Simulation summary

HfTiSi₂ in P2₁/m, monoclinic, -1.2% biaxial strain in the (001) plane | r2SCAN | mean atomic volume 15.7 Å³ per atom
silica (SiO₂) in Fddd, orthorhombic, -0.5% uniaxial strain along [100] | non-SCC DFTB (tight binding) | mean atomic volume 13.0 Å³ per atom; vs measured: unstrained SiO2 (P3121): volume = 12.58 Å³/atom (diffraction)
chromium nitride (CrN) in I4/mmm, tetragonal, +2% uniaxial strain along [001] | PBEsol | cell length a 2.877 Å | cell parameter along the c axis 4.141 Å | ρ_calc 6.398 g/cm^3 | average distance from each atom to its closest neighbor 2.034 Å | min. Cr–1NN distance 2.034 Å | longest Cr bond length in the first coordination shell 2.070 Å; vs measured: unstrained CrN (cubic, Fm-3m): density = 6.14 g/cm³ (theoretical density)
Cu₂CdSnO₄ in P3̄m1, trigonal, -0.8% biaxial strain in the (11-20) plane | r2SCAN | strain energy per atom 1.264 meV atom⁻¹ | mean in-plane stress σ∥ (positive = tensile) -1.645 GPa
In4Al2As3Sb3 in P3m1, +1.6% uniaxial strain along [11-20] | PBEsol | cell length a 4.373 Å | cell parameter along the c axis 21.35 Å | ρ_calc 5.124 g/cm^3 | average distance from each atom to its closest neighbor 2.631 Å | min. Sb–1NN distance 2.663 Å | longest Sb bond length in the first coordination shell 2.834 Å
Ga₅P₃Sb₂ in R3m, rhombohedral | PBEsol | theoretical Eg 0.00 eV
ScInAlGaO₆ in R3, rhombohedral, -1.5% biaxial strain in the (0001) plane | PBEsol | strain energy per atom 6.498 meV atom⁻¹
Co3NiSi8 in C2/m, -3.6% uniaxial strain along [001] | PET-MAD-S 1.6 (machine-learned potential) | mean atomic volume 12.4 Å³ per atom
akimotoite (MgSiO3) in R-3, -1.5% biaxial strain in the (0001) plane | MACE-MPA-0 (machine-learned potential) (remark: without LO-TO splitting) | top zone-centre optical mode 769 1/cm; vs measured: unstrained MgSiO3 (R-3): highest zone-centre phonon = 802 cm⁻¹ (powder, 293 K, Raman spectroscopy)
LaIr₃Si₂ in P6/mmm, hexagonal | PBE+rVV10L | density of electronic states g(E) within roughly 0.2 eV on either side of the Fermi level 0.319 states/eV per atom
Ga₂B₂N₃P in Cm, monoclinic | PBE | electron effective mass 0.32 m_0
ScYN₂ in P4/mmm, tetragonal | r2SCAN | heat of formation -2.03 eV per atom
Mo₂S₃Se, 2D form | WC | theoretical Eg 1.72 eV
Ga₅AlP₆ in P3m1, trigonal | HSE06@PBE | theoretical Eg 2.14 eV
Li₄SiGeO₆ in Cm, monoclinic, +2.4% uniaxial strain along [001] | GLLB-SC | theoretical Eg 7.32 eV
MoMn5Ir2 in Amm2, -0.8% biaxial strain in the (010) plane | PBE | density of electronic states g(E) within roughly 0.2 eV on either side of the Fermi level 1.147 states/eV per atom